| Formula | Space group | Case | Method | Volume [Å3/atom] | experimental value |
|---|---|---|---|---|---|
| tin germanide SnGe | I4̄m2, #119 | - | DFT (LDA) | 22.0 | - |
| scandium indium aluminum nitride Sc₂In₂Al₃N₇ | R3m, #160 | +1.5% equibiaxial strain in (0001) | DFT-PBEsol | 10.6 | - |
| C4 Ge2 Nb3 Sn3 | P3m1, #156 | - | rev-vdW-DF2 | 18.2 | - |
| cubic perovskite CsCdF₃ | - | +1% equibiaxial strain in (001) | PET-OMat-S (machine-learned potential) | 19.2 | - |
| magnesium zinc oxide MgZn₃O₄ | Cm, #8 | ordered Cm structure with 46% unlike-atom pairs | SevenNet-0+D3(BJ) (machine-learned potential) | 12.1 | - |
| intermetallic La₃Tl | Pm3̄m, #221 | +2.4% equibiaxial strain in (001) | DFT-PBEsol | 31.3 | unstrained La3Tl (Pm-3m): volume 32.39 Å³/atom (diffraction) |
| Mg2 S1 Se1 | R3m, #160 | - | CHGNet 0.3.0+D3(BJ) (machine-learned potential) | 24.0 | - |
| lithium hafnium oxide Li₆Hf₂O₇ | C2/c, #15 | -1.2% strain applied along the [100] axis | DFT-PBE | 10.3 | - |